Formula  Symmetry  Theory  Bulk modulus B_0 [GPa]  observed
LiAgCl2  P4/mmm  DFT (PBEsol)  47  -
ZnCd2S3  #119  DFT (PBE)  58  -
ordered Ge0.1Si0.9  #82  GFN1-xTB (tight binding)  82  -
PtHfSe4  #10  PBE+D3(BJ)  39  -
ordered Sn0.5Ge0.5Se  #123  DFT (PBE)  53  -
B2 LaMg  #221  WC  37  -
ordered Sc0.5In0.5N  #123  DFT-LDA  203  -
α-Mg3Sb2  -  DFT-LDA  48  bulk modulus 38 GPa (trigonal CaAl2Si2-type, 300 K, equation of state fit to powder XRD)
α-PbO2-type ZnF2  -  revPBE+D3  101  ZnF2 (P42/mnm): bulk modulus 105.2 GPa (adiabatic)
ZnHgCdTe3  #156  MACE-MPA-0 (machine-learned potential)  37  -
NbZrSi2  #26  PET-OMat-S (machine-learned potential)  159  -
wurtzite CdS  #186  SevenNet-l3i5+D3(BJ) (machine-learned potential)  58  bulk modulus 61.4 GPa (hexagonal, single crystal, 293 K, Reuss value from single-crystal elastic constants)
BiLi2PO6  #146  MACE-MPA-0 (machine-learned potential)  61  -
GaCu2ScO4  #164  DFT-LDA  163  -
Nb  Im-3m  DFT-LDA  191  bulk modulus 170.2 GPa (bcc)
B8N7P  #6  PET-MAD-S 1.6 (machine-learned potential)  322  -